{"formula": "TlCl2Br", "sg": "Cm", "case": "under 1.5 GPa", "xc": "HSE06+D3", "V/N [Å³ per atom]": 27.9}
{"formula": "AuCuIn4", "sg": "P4/mmm", "xc": "OFR2", "V/N [Å³ per atom]": 21.9}
{"formula": "Hf2Ag", "sg": "I4/mmm", "xc": "optB88-vdW", "V/N [Å³ per atom]": 20.7}
{"formula": "ordered Al1.5In0.5S3", "sg": "Cm", "case": "(001)-plane biaxial strain: +2%", "xc": "PBEsol", "V/N [Å³ per atom]": 25.9}
{"formula": "ordered Si0.5Ge0.375Sn0.125", "sg": "Cm", "xc": "HSEsol", "V/N [Å³ per atom]": 23.0}
{"formula": "AgAlS2", "sg": "Pna21", "case": "at 6 GPa", "observed": "AgAlS2 (P3m1) at ambient pressure: volume 18.14 Å³/atom (diffraction)", "xc": "PBEsol", "V/N [Å³ per atom]": 19.3}
{"formula": "ZrGeSb", "sg": "P4/nmm", "case": "uniaxial [001] strain of +2%", "xc": "HSE06", "V/N [Å³ per atom]": 21.1}
{"formula": "SrAl2", "sg": "P6/mmm", "xc": "LDA", "V/N [Å³ per atom]": 24.6}
{"formula": "CaTl2O2", "sg": "R-3m", "xc": "rev-vdW-DF2", "V/N [Å³ per atom]": 19.3}
{"formula": "LaCu2Pt3", "sg": "Cmmm", "xc": "PBEsol", "V/N [Å³ per atom]": 17.0}
{"formula": "Mg2TaCu", "sg": "I4/mmm", "xc": "r²SCAN+SOC", "V/N [Å³ per atom]": 17.2}
{"formula": "Zr3CuAu2Ga3Sn3", "sg": "P-1", "case": "(010)-plane biaxial strain: -1%", "xc": "PBEsol", "V/N [Å³ per atom]": 18.2}
{"formula": "Cr2AlC (chromium aluminum carbide)", "sg": "C2/m", "xc": "PBEsol", "V/N [Å³ per atom]": 11.0}
{"formula": "Ru2AlSi2", "sg": "P-3m1", "xc": "AM05", "V/N [Å³ per atom]": 14.2}
{"formula": "Sr2AgSn3", "sg": "Cm", "xc": "BEEF-vdW", "V/N [Å³ per atom]": 30.4}
{"formula": "RuAg4", "sg": "R-3m", "xc": "HISS", "remark": "doubtful", "V/N [Å³ per atom]": 17.1}
{"formula": "Ge2Sn4Se5Te", "sg": "P3m1", "case": "(11-20)-plane biaxial strain: -1.5%", "xc": "TPSS", "V/N [Å³ per atom]": 26.3}
{"formula": "Ag2ScGe", "sg": "P4/mmm", "xc": "HSE06", "V/N [Å³ per atom]": 18.6}
{"formula": "Cd3SeTe2", "sg": "I-4m2", "xc": "Stillinger-Weber (force field)", "V/N [Å³ per atom]": 31.8}
{"formula": "Na2SICl3Br2", "sg": "Fmm2", "xc": "LDA", "remark": "doubtful: it relaxed to a cell whose proportions differ from the given one's by over 8%", "V/N [Å³ per atom]": 26.2}
{"formula": "TiAl3-type Pd3In", "sg": "I4/mmm", "xc": "HSE06", "V/N [Å³ per atom]": 16.0}
{"formula": "Hf3MnO", "sg": "Pm-3m", "xc": "MACE-MPA-0 (machine-learned potential)", "V/N [Å³ per atom]": 17.2}
{"formula": "CsLiAg2Te2", "sg": "P-3m1", "xc": "r²SCAN+D3(BJ)", "V/N [Å³ per atom]": 28.8}
{"formula": "B3 beryllium sulfide", "case": "(001)-plane biaxial strain: +1.5%", "xc": "PBEsol", "V/N [Å³ per atom]": 14.4}